Computed values

## GaInSeTe (No. 156), -1% biaxial strain in the (0001) plane
r2SCAN+D3(BJ) results
volume: 29.6 Å³ per atom

## fluorite-type barium fluoride, -3% biaxial strain in the (001) plane
PBEsol results
volume: 18.6 Å³ per atom
experiment: unstrained BaF2 (Fm-3m): volume 19.86 Å³/atom (diffraction)

## antiperovskite Ba3OSn (No. 221)
PBEsol results
volume: 31.3 Å³ per atom
experiment: volume 32.34 Å³/atom (diffraction)

## Al5As5InP (No. 25), at 8 GPa
PBEsol results
volume: 21.2 Å³ per atom